Computed values

| Compound | Space group | Theory | Remark | Result | measured |
|---|---|---|---|---|---|
| tetragonal LaSnPb2 | P4/mmm | DFT-PBEsol | doubtful | mean density of states in a window of roughly ±0.4 eV centred on E_F 0.561 states/eV per atom | - |
| rhombohedral Sr2NCl | R-3m | vdW-DF2 | without LO-TO splitting | ω_max(Γ) 380 1/cm | - |
| NaCdSi | P4/nmm | PET-MAD-S 1.6 (machine-learned potential) | without LO-TO splitting | ω_max(Γ) 220 1/cm | - |
| orthorhombic TaMo | Cmmm | DFT-PBEsol | - | mean density of states in a window of roughly ±0.2 eV centred on E_F 0.666 states/eV per atom; Fermi-surface average of v_F 6.939 10⁵ m/s; directionally averaged bare plasma frequency 8.033 eV; (ρλ)_avg over directions 6.410 10⁻¹⁶ Ω m² | - |
| tetragonal Pb2SnS2Se | I4/mmm | DFT (LDA) | doubtful: it includes the strain energy of another functional's geometry | E_form -0.55 eV/atom | - |
| AlGaP2 | P-4m2 | DFT-PBEsol | - | mean atomic volume 20.3 Å³ per atom | - |
| trigonal MgZn2Se2Te | P3m1 | PET-OMAD-S (machine-learned potential) | - | E_form -0.73 eV/atom | - |
| hexagonal Sn | P63/mmc | GFN1-xTB (tight binding) | - | mean atomic volume 34.5 Å³ per atom | Sn (I41/amd): volume = 27.05 Å³/atom (diffraction) |